{"formula": "KNaNi₂O₄", "sg": "C2/m", "case": "pH: 13", "xc": "a Pourbaix diagram (r2SCAN+U, with tabulated energies of ions and oxides)", "driving force to decompose in water at pH 13 and 1.23 V [eV per atom]": 0.28, "share of its atoms other than O and H that dissolve or leave as gas at pH 13 and 1.23 V [%]": 50, "volume of the solids with oxygen that it turns into at pH 13 and 1.23 V, over its own": 0.7}